First-principles data

Pb2SrCs2Se4 (space group No. 12), (001) biaxial strain, ε = -1%; LDA; mean atomic volume: 33.3 Å³/atom
In3IrLa (space group No. 107); HSE06; calculated energy band gap: 0.00 eV
ordered ZnS0.25Se0.5Te0.25 (space group No. 65); PBEsol; softest optical mode frequency at q = 0 (negative if unstable): -65.74 1/cm
fluorite CdF2; PET-OMat-S+D3(BJ) (machine-learned potential); mean atomic volume: 13.5 Å³/atom; vs lab value: volume = 13.03 Å³/atom (diffraction)
SnAuPd (space group No. 216); HSE06 (remark: doubtful: the cell is unstable against strain in DFT); elastic stiffness coefficient c11: 87.70 GPa; elastic stiffness coefficient c12: 111.3 GPa; elastic stiffness coefficient c44: -23.17 GPa
AuAg2In (space group I4/mmm); PBEsol; intrinsic resistivity at 300 K: 6.0 micro-ohm cm
Mg3GeC2N6 (space group No. 12); LDA; hole conductivity effective mass (directional harmonic mean): 1.095 m₀
In2AlAs3 (space group Cmc21); PBEsol (remark: without LO-TO splitting); highest Γ-point phonon frequency: 342 1/cm
Al8Ta3Y (space group No. 160); r2SCAN; N(E) within ~0.4 eV of EF: 0.448 states/eV per atom
InCuS2 (space group No. 156); r2SCAN (remark: without LO-TO splitting); highest Γ-point phonon frequency: 339 1/cm; vs lab value: InCuS2 (I-42d): highest zone-centre phonon = 328 cm⁻¹ (infrared spectroscopy)
ordered ZrSiTe0.5Se0.5 (space group No. 99); PET-OMAD-S (machine-learned potential); mean atomic volume: 19.5 Å³/atom
Y2SbO2 (space group No. 139); HSE06; N(E) within ~0.2 eV of EF: 0.108 states/eV per atom
MgKRbH4 (space group No. 107), under 15 GPa; r2SCAN (remark: without LO-TO splitting); highest Γ-point phonon frequency: 1681 1/cm
BiTi3 (space group No. 223); SCAN+rVV10; heat of formation: -0.24 eV/atom
ordered Sr2Cd0.5Hg0.5As2 (space group No. 8), (001) biaxial strain, ε = -0.5%; PET-OMat-S (machine-learned potential); total energy per atom referenced to zero strain: 0.336 meV per atom; half-trace of the in-plane stress tensor (compression negative): -0.376 GPa
HfBa6O8 (space group No. 225); PET-MAD-S 1.6+D3(BJ) (machine-learned potential); lattice thermal conductivity at 300 K, averaged over x, y and z: 1.659 W/m·K; Tr(κL)/3 at 300 K with zero isotopic mass variance: 1.661 W/m·K
CuZn2InS4 (space group I-42m), on the lattice of CuZn2GaS4; r2SCAN+D3(BJ); calculated energy band gap: 1.55 eV
ZrSiC2 (space group No. 31); r2SCAN; N(E) within ~0.2 eV of EF: 0.168 states/eV per atom
Al4Co5Ge (space group No. 123), +1% [001] uniaxial strain, lateral dimensions fixed; r2SCAN+rVV10; N(E) within ~0.2 eV of EF: 0.357 states/eV per atom; spin polarization near the Fermi level: 54.00 %; maximum atom-resolved spin moment: 0.786 μB
Zn3Zr4Ta (space group No. 123); PBEsol; K0: 119 GPa
ordered SeIBr0.75Cl0.25 (space group No. 1); GW (G0W0@r2SCAN); calculated energy band gap: 2.10 eV
ordered Mg0.5Zn0.5SiAs2 (space group No. 82); rev-vdW-DF2; calculated smallest direct gap: 0.966 eV
rhombohedral AlLaO3, (10-10) biaxial strain, ε = +0.8%; r2SCAN; mean atomic volume: 11.0 Å³/atom; vs lab value: unstrained AlLaO3 (R-3c): volume = 10.85 Å³/atom (diffraction)
Zr2TiPt3GeSi2 (space group Imm2), +1.5% shear strain between [010] and [001]; vdW-DF-C09; calculated smallest direct gap: 1.408 eV
AuAg (space group No. 51); r2SCAN+SOC; mean atomic volume: 17.3 Å³/atom
ordered In0.25Ga0.5Al0.25As (space group No. 38), uniaxial [100] strain of -3%; HSE06; mean atomic volume: 23.9 Å³/atom
ordered AlP0.5As0.5 (space group No. 156), uniaxial [0001] strain of +3%; DD-r2SCANH; calculated energy band gap: 2.45 eV
OsLaSi3 (space group No. 42); HSE03; mean atomic volume: 18.2 Å³/atom
Sn3SeS5 (space group No. 156), (0001) biaxial strain, ε = +0.75%; GW (G0W0@HSE06); calculated smallest direct gap: 2.423 eV
ordered Al0.5Ga0.5N (space group No. 160); M06-HF (remark: doubtful: the k-points may have missed a band edge, or a crossing of bands); calculated energy band gap: 10.20 eV
ordered Cs0.5Rb0.5SrAs (space group No. 99); LAK; calculated smallest direct gap: 1.579 eV
Bi2O2Te (space group I4/mmm), -1.6% biaxial strain in the (110) plane; r2SCAN; mean atomic volume: 19.9 Å³/atom